We ran DFT (LDA) on WSSe in Cm and found that its theoretical minimum direct band gap is 1.481 eV. When WSSe (alloy, P63/mmc) is measured, the optical gap is 1.77 eV (1 layer, micro-photoluminescence peak).